* lead strontium titanium oxide (PbSrTi2O6) (P4/mmm): HSE06 calculated electronic band gap 2.71 eV [measured: Pb0.5Sr0.5TiO3 (alloy): optical gap = 3.55 eV (film)]
* gallium aluminum nitride (GaAl5N6) (P-6m2): HSE06 calculated electronic band gap 4.07 eV
* OTe5Zn6 (P31m): r²SCAN calculated electronic band gap 0.44 eV
* C4HfSi3 (P-4m2): PBE calculated electronic band gap 0.61 eV
* NaGdO2 (I41/amd), +3% biaxial strain in the (001) plane: r²SCAN0 calculated electronic band gap 6.13 eV
* barium strontium zirconium oxide (BaSrZr2O6) (Amm2), ε_biax = +0.8% in the (100) plane: PBE calculated electronic band gap 3.23 eV
* Zr2GeSiO8 (P3m1): PBE calculated electronic band gap 3.84 eV
* cobalt nickel vanadium silicide (Co2Ni2VSi3) (Pm): RPBE calculated electronic band gap 0.00 eV
* niobium vanadium nitride (Nb2VN3) (P-3m1): PBE calculated electronic band gap 0.00 eV
* SrZrN2 (R-3m): revTPSS calculated electronic band gap 0.22 eV
* PtSSe, 2D form, strained +3% along both in-plane axes: GFN1-xTB (tight binding) calculated electronic band gap 1.06 eV
* Co2CuAl2 (I4/mmm): PBE calculated electronic band gap 0.00 eV
* Li8GeO6 (R-3): PBE0@PBE calculated electronic band gap 6.71 eV
* ordered In0.5Al0.5N (P3m1): PBE0 calculated electronic band gap 2.61 eV [measured: In0.5Al0.5N (alloy, wurtzite, P63mc): optical gap = 2.56 eV (film, sputtered on sapphire, degenerate n-type 10^20-10^21 cm-3, Burstein-Moss shifted)]
* silver chloride (AgCl) (F-43m): GW (G0W0@LDA) calculated electronic band gap 2.69 eV [measured: AgCl (Fm-3m): band gap = 3.25 eV (0 K, indirect)]
* As2Ge2Te5 (P-3m1), ε_biax = -1.6% in the (0001) plane: rSCAN calculated electronic band gap 0.21 eV
* gallium arsenide (GaAs): GW (G0W0@PBE) calculated electronic band gap 0.95 eV [measured: band gap = 1.43 eV (zincblende)]
* D0c AlPt3: PBEsol calculated electronic band gap 0.00 eV
* lanthanum lutetium oxide (La3LuO6) (Cm): WC calculated electronic band gap 3.81 eV
* rubidium lithium niobium oxide (RbLiNb2O6) (R32): WC calculated electronic band gap 1.67 eV
* tantalum tungsten nitride (Ta5WN3) (Cm), ε_biax = -3% in the (100) plane, all other strains zero: PBE calculated electronic band gap 0.00 eV
* zinc-blende AlP, ε_biax = -2% in the (001) plane: GW (G0W0@PBE) calculated electronic band gap 2.13 eV [measured: unstrained AlP (sphalerite, F-43m): band gap = 2.5 eV (298 K)]
* cotunnite (Cl2Pb), ε_biax = +1.5% in the (010) plane: PBEsol calculated electronic band gap 3.72 eV [measured: unstrained Cl2Pb (orthorhombic, Pnma): band gap = 4.86 eV (5 K, from n=1 and n=2 excitons, assumed hydrogenic, exciton series)]
* CCsNS (Pnma), ε_biax = +1% in the (001) plane: HSE06@PBE calculated electronic band gap 5.39 eV
* Mg2SiGeO6 (R3), +1.5% biaxial strain in the (0001) plane, other dimensions held: LDA calculated electronic band gap 4.53 eV
* SnSiO4 (C2/c): HSE06@PBE calculated electronic band gap 4.43 eV
* ordered Nb0.25Ta0.75Si (Pmm2): PBE calculated electronic band gap 0.00 eV
* tetragonal InLiO2, ε_biax = +1.2% in the (001) plane: HSE06@PBE calculated electronic band gap 3.10 eV [measured: InLiO2 (I41/amd): optical gap = 4.0 eV (from a Tauc plot, at an unstated temperature, by diffuse reflectance, on a powder)]
* AsBiGaIn (Pmm2): PBEsol calculated electronic band gap 0.00 eV
* ordered Cd0.2Hg0.8Te (I-4m2): LAK calculated electronic band gap 0.00 eV [measured: Cd0.2Hg0.8Te (alloy, F-43m): band gap = 0.15 eV (295 K, standard empirical value)]
* ordered Sn0.25Si0.75O2 (C2/m), ε_biax = +1% in the (010) plane: PBEsol+D3(BJ) calculated electronic band gap 3.24 eV
* tin tungsten molybdenum sulfide (SnW2MoS8) (P3m1), -3% axial strain in the [11-20] direction: rev-vdW-DF2 calculated electronic band gap 0.00 eV